Simulation summary

Within DFT (PBEsol), BaSrTi2O6 (space group Pmma) (2 + 2 superlattice) (remark: doubtful) is found to have a harmonic average of the effective mass of holes over crystal directions of 1.120 mₑ.
Within AM05, CsCl-type CsI is found to have a ΔHf of -1.58 eV per atom. Measurements on it find a formation enthalpy of -346.6 kJ/mol (298.15 K, evaluated thermochemical data).